First-principles data

Q: What does PBE+D3(BJ) give for a 2D slab of GaTeCl (space group Pnnm) (1-layer)?
A: The conduction band minimum below the vacuum level is 4.2 eV.

Q: What does rigid-ion Morse (force field) give for tetragonal zirconium dioxide (remark: doubtful)?
A: The cell volume per atom is 11 Å³ per atom.
In experiments on it, the volume is 11.13 Å³/atom (diffraction).

Task: estimate the GGA-PBE result for a neutral magnesium vacancy in ReMgSr2O6 (space group Fm-3m) (40-atom host supercell).
Answer: average outward relaxation of the first-neighbor shell around the defect 0.074 Å and largest displacement magnitude among host-lattice atoms 0.090 Å

Q: What does LDA give for neutral germanium on the tellurium site (next to 3 Sb and 3 Te) in GeSb2Te4 (GST124) (space group R-3m) (28-atom simulation cell, with respect to the elemental phases) (remark: doubtful: it includes the strain energy of another functional's geometry)?
A: The E_form is 0.2 eV.

Q: What does GFN1-xTB (tight binding) give for AlGaIn2N4 (space group Pm)?
A: The transverse sound velocity v_t of the polycrystalline aggregate is 2.603 km/s and the Debye temperature derived from elastic moduli is 354.0 K.

Task: estimate the LDA result for the (110) surface of CdPdO2 (space group Pmna) (5.3 Å film).
Answer: ionization potential 5.5 eV

Task: estimate the GGA-PBE result for substitutional silicon on the boron site (next to 6 B) in B6As (boron subarsenide) (space group R-3m) (1 out of 24).
Answer: unit-cell parameter a 6.203 Å, c lattice constant 12.17 Å, average bond length at the dopant site (6 nearest neighbors) 2.052 Å and per-atom volume change ΔV/V_0 3.953 %

Task: estimate the PET-OMat-S (machine-learned potential) result for a neutral bromine vacancy in rock-salt rubidium bromide (32-site supercell, μ_Br at the Br-rich limit).
Answer: E_form 3.8 eV

Task: estimate the LDA result for α-germanium monotelluride (space group R3m).
Answer: theoretical band gap 0.4 eV
Experimentally, it has an optical gap of 0.8 eV (crystalline, approximate absorption edge, probably Burstein-shifted above the true gap).

Task: estimate the PBEsol+U result for Fe9Th2Gd (space group R3m) (remark: doubtful: it includes the strain energy of another functional's geometry).
Answer: ΔH_mix relative to ThFe3 (R-3m) and GdFe3 (R-3m) -1.938 meV atom⁻¹

Task: estimate the r²SCAN result for neutral silicon on the germanium site (site 1 of 4) in Ge2Si3 (space group R3m) (40-site supercell, μ_Ge at the Ge-rich limit) (remark: doubtful: it includes the strain energy of another functional's geometry).
Answer: E_form -0.1 eV

Task: estimate the PBE0@PBE result for Y2O3 (space group R-3c).
Answer: theoretical band gap 6.9 eV
Measurements on Y2O3 (cubic, Ia-3) find a band gap of 5.6 eV.

Task: estimate the SevenNet-l3i5 (machine-learned potential) result for L1₂-ordered Pt3Ag.
Answer: Debye temperature derived from elastic moduli 222.9 K

Task: estimate the GGA-PBE result for a (100) surface slab of MnNbGe4 (~8 Å thick ({001} of the parent tetragonal lattice)).
Answer: net spin moment 0.4 μB/atom

Task: estimate the GGA-PBE result for the (10-10) facet of Sn4CuPd3 (space group P-3m1) (10.7 Å thick).
Answer: workfunction 4.2 eV

Task: estimate the MACE-MPA-0 (machine-learned potential) result for Ga2AlIn9As12 (space group Cm).
Answer: B_0 54 GPa